Compound & Space group & System & measured & Functional & Remark & Net moment [μB/atom] \\
\hline
LuCu$_{2}$O$_{4}$ & #88 & uniaxial strain ε = +1% along [001] & - & DFT (PBEsol) & - & 0.12 \\
CrFe$_{2}$Ru & #139 & - & - & TASK & doubtful & 0.72 \\
Li$_{14}$Mn$_{2}$O$_{9}$ & #147 & - & - & AM05 & - & 0.40 \\
EuNi$_{2}$Sb$_{2}$ & #139 & - & - & PBEsol+SOC & - & 1.36 \\
Sr$_{2}$TiRuO$_{6}$ & #225 & - & - & WC & doubtful: the run may have ended in a false, metastable or unconverged electronic or spin state & 0.00 \\
Heusler NbCo$_{2}$Al & - & uniaxial strain ε = -1% along [001] & unstrained NbCo2Al (Fm-3m): saturation moment per atom 0.3375 μB & DFT (LDA) & - & 0.43 \\
Ni$_{3}$In & #194 & +4.5% equibiaxial strain in (0001), other strain components zero & - & hybrid DFT (HSE06) & - & 0.46 \\
Sr$_{2}$Fe$_{2}$O$_{5}$ & #57 & uniaxial strain ε = +0.8% along [010] & - & r2SCAN+rVV10 & - & 1.06 \\
Pb$_{4}$MnSe$_{2}$Te$_{3}$ & #107 & - & - & WC & not the ground state & 0.50 \\
Pb$_{2}$RuTaO$_{6}$ & #123 & at 5 GPa & - & TPSS & - & 0.10 \\
Au$_{4}$MnSe$_{4}$ & #121 & - & - & AM05 & - & 0.41 \\
W$_{3}$VS$_{7}$Te & #156 & FM state & - & rev-vdW-DF2 & - & 0.07 \\
Zn$_{2}$CrO$_{4}$ & #15 & - & - & N12 & - & 0.29 \\
Fe$_{6}$PtPdNi$_{2}$ & #99 & - & - & DFT (PBEsol) & - & 1.82 \\
Y$_{3}$Mn$_{2}$In$_{3}$ & #189 & - & - & WC & - & 0.74 \\
Mg$_{2}$Mn$_{2}$S$_{3}$Se & #12 & - & - & HLE17 & - & 0.00 \\
NiAgPt & Imma & at 4.5 GPa & - & DFT (PBEsol) & - & 0.20 \\
orthorhombic Rh2Si2U & #69 & +0.75% biaxial strain in the (110) plane & - & PBEsol+SOC & - & 0.00 \\
hexagonal CNaO5Pu & #194 & - & - & DFT (PBEsol) & - & 0.38 \\
Ni$_{7}$Zn$_{3}$ & #12 & AFM, alternating (010) planes & - & optB86b-vdW & - & 0.00 \\
ScPd$_{2}$Ni & #123 & AFM, alternating (100) planes & - & BEEF-vdW & - & 0.00 \\
Rh2Ni7 & Fmmm & - & - & DFT (PBEsol) & - & 0.69 \\
Fe$_{4}$CoPt$_{3}$B$_{4}$ & #38 & - & - & DFT (r2SCAN) & - & 1.00 \\
NiAuPd3Ag & P-6m2 & - & - & hybrid DFT (HSE06) & - & 0.18 \\
Mg4CoPd2Ag & R-3m & - & - & DFT (r2SCAN) & not the ground state & 0.20 \\
Na$_{6}$Fe$_{2}$O$_{5}$ & #8 & - & - & DFT (r2SCAN) & - & 0.00 \\
CoAu2AgIn2 & R3m & - & - & DFT (r2SCAN) & - & 0.36 \\
La$_{2}$CrAlO$_{6}$ & #123 & - & - & r2SCAN+SOC & not the ground state & 0.30 \\
HfCo2Ga & Pm-3m & - & HfCo2Ga (L2_1, Fm-3m): saturation moment per atom 0.135 μB & DFT (r2SCAN) & - & 0.33 \\
Mg$_{3}$MnO$_{4}$ & #47 & +1.6% (010) biaxial strain & - & DFT (LDA) & - & 0.00 \\
PbCuF$_{4}$ & #12 & - & - & hybrid DFT (HSE06) & - & 0.17 \\
Ti$_{3}$Co$_{3}$RuAl & #20 & shear strain of +4.5% between the [100] and [010] directions & - & DFT (PBEsol) & - & 0.20 \\